DFT results

Crystal, Symmetry, Case, Functional, Remark, Result, measured
Cr₂N₄TiV, No. 47, at 2 GPa, HSE06, doubtful, largest spin moment on one atom 2.721 μB, -
Ir₃Pd, No. 59, -, AM05, -, density of states within about 0.2 eV of the Fermi level 1.510 states/eV per atom, -
LaIrGaSi, Cmcm, -, r²SCAN, without LO-TO splitting, top optical phonon 322 cm-1, -
CrGa, No. 227, at the lattice parameters of CrAl, PBEsol+DMFT, -, largest lasting moment of a d shell in the paramagnet 0.642 μB; largest instantaneous moment of a d shell 2.252 μB; mass enhancement of the quasiparticles 1.674, -
AgIr₂Zn₅, No. 139, -, PBEsol, -, theoretical band gap 0.00 eV, -
Ba₃O₉SrTa₂, No. 176, at 9 GPa, PBEsol, -, volume 15.0 Å³/atom, Ba3O9SrTa2 (P63/m) at ambient pressure: volume 16.35 Å³/atom (diffraction)
Mg₅Y, No. 191, -, r²SCAN, -, density 2.340 g/cm³; mean distance to the nearest neighbour 3.050 Å; lattice constant a 5.929 Å; lattice constant c 4.906 Å; shortest distance from Mg to another atom 2.964 Å, -
C₁₂H₁₂Cl₄N₂Pt, No. 2, -, rVV10, doubtful, hole mass (harmonic mean over directions) 3.374 m_e, -
Ca5Bi2O2, P4/mmm, -, TPSSh, -, volume 24.3 Å³/atom, -
ordered Mg₀.₅Zn₀.₅Sc₂Ag, No. 166, -, PBEsol, -, bulk modulus 78 GPa, -
Pt₂Se₃Te₃Zr, No. 156, -, rev-vdW-DF2, -, density of states within about 0.2 eV of the Fermi level 0.270 states/eV per atom, -
hexagonal SeZn, -, -3% [112̄0] uniaxial strain, SOGGA11, -, volume 23.8 Å³/atom, unstrained SeZn (P63mc): volume 22.39 Å³/atom (diffraction)
InPt₂, No. 194, -2% biaxial strain parallel to (0001), MACE-MPA-0 (machine-learned potential), -, volume 16.8 Å³/atom, -
UMn2Ge2, I4/mmm, -, PET-OMat-S (machine-learned potential), -, energy of formation -0.24 eV/atom, -
FeAs, I41md, -, PBEsol, -, energy of formation -0.05 eV/atom, "FeAs (westerveldite, Pnma): formation enthalpy -43.51 kJ/mol, or -0.2255 eV/atom (298.15 K)"
Al₆AsSb₅, No. 25, -, r²SCAN, -, mean electron mass 0.24 m_e, -
Al₅MoTi₆, No. 65, -, r²SCAN, -, density of states within about 0.4 eV of the Fermi level 0.815 states/eV per atom, -
ZnGaAlSe3Te, P1, -, SevenNet-l3i5 (machine-learned potential), -, volume 26.8 Å³/atom, -
InS₃Sc₃Se₃, No. 146, -, MACE-MPA-0 (machine-learned potential), -, energy of formation -1.44 eV/atom, -
Cs₂I₆Po, No. 225, -, rev-vdW-DF2, -, volume 45.5 Å³/atom, volume 45.52 Å³/atom (diffraction)
Fe₂Hf, No. 227, ++−− spin pattern, LDA, -, density of states within about 0.2 eV of the Fermi level 1.492 states/eV per atom; largest spin moment on one atom 0.504 μB; energy relative to the parallel start 52.30 meV per Fe atom, -
Ag₂RaS₄Si, No. 23, -, mBEEF, doubtful: it includes the strain energy of another functional's geometry, energy of formation -1.02 eV/atom, -
Mn3O, P6322, on the lattice of Mn3N, PBEsol, -, net moment 0.70 μB/atom, -
AlN₄Sc₂Y, No. 12, -, r²SCAN, -, mean electron mass 0.32 m_e, -
CdGeO₄Rb₂, No. 82, -, HSE06, -, energy of formation -1.63 eV/atom, -
Al₄CoIr₂Ni, No. 99, -, HSE06, -, bulk modulus 203 GPa, -
CdMnOS, No. 59, parallel spin alignment, OFR2, -, net moment 1.11 μB/atom, -
CuNbMo14, Cmmm, at 4 GPa, PBEsol, -, theoretical band gap 0.00 eV, -
ordered Hf₀.₈Ti₀.₂S₀.₂Se₁.₈, No. 156, -, r²SCAN+D3(BJ)-ATM, -, mean electron mass 0.38 m_e, -
NbSSe, No. 156, -, MACE-MPA-0 (machine-learned potential), doubtful: it includes the strain energy of another functional's geometry, energy of formation -0.89 eV/atom, -
ErOF, R-3m, +2% biaxial strain in the (0001) plane, PBEsol, -, lattice constant a 3.836 Å; lattice constant c 18.42 Å; density 8.586 g/cm³; mean distance to the nearest neighbour 2.281 Å; shortest distance from O to its first shell of neighbours 2.219 Å; longest distance from O to its first shell of neighbours 2.277 Å, "unstrained ErOF (phase not stated): density 8.65 g/cm³; unstrained ErOF (rhombohedral, R-3m): a = 3.782, c = 18.81 Å (hexagonal axes)"
Ba2RuFeO6, Fm-3m, +1.5% uniaxial strain along [111], PBEsol, -, "density of states within about 0.2 eV of the Fermi level 0.697 states/eV per atom; spin polarisation near the Fermi level 60.00 %; largest spin moment on one atom 3.738 μB; energy relative to the unstrained cell -2.943 meV/atom; uniaxial stress, positive in tension 3.089 GPa", -